Calculated properties

- lead chromate (PbCrO4) in P2_1/c, No. 14: r2SCAN computed band gap 2.1 eV [experimental value: band gap 2.3 eV (monazite, monoclinic P21/n, optical absorption)]
- Na2Rh2SnO6 in C2/m, No. 12: HSE06 computed band gap 3.7 eV
- CaAg3O4 in Pm-3n, No. 223: HSE06 computed band gap 0.0 eV
- NiPdGe in P4/nmm, No. 129: HSE06 computed band gap 0.0 eV
- CsYHgI6 in C2, No. 5: r²SCAN+rVV10 computed band gap 2.2 eV
- InSnS2 in P-1, No. 2: r²SCAN+rVV10 computed band gap 0.6 eV
- Y2HfFe9 in R-3m, No. 166: r2SCAN computed band gap 0.0 eV
- Ce3AmZr4O14 in R-3m: r²SCAN+U computed band gap 0.2 eV